Computed values

* CeOSe [F-43m]: SevenNet-0 (machine-learned potential) lowest zone-center optical phonon frequency (negative if imaginary) -138.5 cm^-1
* body-centered cubic Mo: r2SCAN ρ 10.20 g/cm3, average nearest-neighbour interatomic distance 2.728 Å, a 3.150 Å, mean Mo-site bond distance (CN = 8) 2.728 Å [observed: density = 10.2 g/cm³ (bcc, 298 K), a = 3.15 Å]
* E-phase TiNiSi, +3% (100) biaxial strain: PBE mean atomic volume 13.7 Å³/atom [observed: unstrained TiNiSi (Pnma): volume = 13.19 Å³/atom (diffraction)]
* Mg2TlIn [F-43m]: r2SCAN mean density of states in a window of roughly ±0.2 eV centred on EF 0.382 states/eV per atom